DFT results

| Compound | Symmetry | Case | Functional | Result | experiment |
|---|---|---|---|---|---|
| TlPrTe₂ | R3̄m | - | r2SCANh | enthalpy of formation -1.34 eV/atom | - |
| Sc₃RhO₆ | R3̄ | - | G0W0 from r2SCAN, before the exciton | calculated G₀W₀ quasiparticle gap (excitonic effects neglected) 3.84 eV | - |
| Sr8Ca15ZnSb16 | Cm | no spin | HSEsol | D_calc 3.92 g/cm³ | - |
| Zn₂P₂S₆ | C2/m | start: r²SCAN | GW (G0W0 from r2SCAN) | calculated energy band gap 3.58 eV | band gap 3.5 eV |
| CuMg₃O₄ | I4/mmm | - | HSE06 | calculated energy band gap 0.76 eV | - |
| LaAuIn | P6̄2m | - | r2SCAN+rVV10 | magnetization M 0.00 Bohr magnetons per atom | - |
| Pt₁₅SiB₁₆ | Cm | - | r2SCAN | enthalpy of formation -0.15 eV/atom | - |
| SrAuSn₃ | I4mm | - | r2SCAN | bulk modulus 57 GPa | - |
| Sr7RhRu8F48 | P1 | - | r2SCAN | enthalpy of formation -2.72 eV/atom | - |
| ScTiO(001) | P4/nmm | - | r2SCAN | workfunction 1.60 eV | - |
| Re₃Co | P6₃/mmc | - | r2SCAN | shear modulus μ 180 GPa; Young's modulus (Y) 461 GPa | - |
| NaCl-type LaS | - | - | r2SCAN+rVV10 | bulk modulus 88 GPa | bulk modulus 89 GPa |
| RbScS₂ | R3̄m | - | r2SCAN+rVV10 | mean atomic volume 24.0 A^3/atom | volume 23.98 Å³/atom (293 K, diffraction) |
| AgMg₂AlS₄ | I4̄2m | - | HSE06 | calculated minimum direct energy gap 3.79 eV | - |
| NbSi(101) | Cmcm | - | r2SCAN | surface formation energy 1.44 J m-2 | - |
| AgCd2InS4 | Pmn21 | (120) surface | r2SCAN+rVV10 | surface formation energy 0.51 J m-2 | - |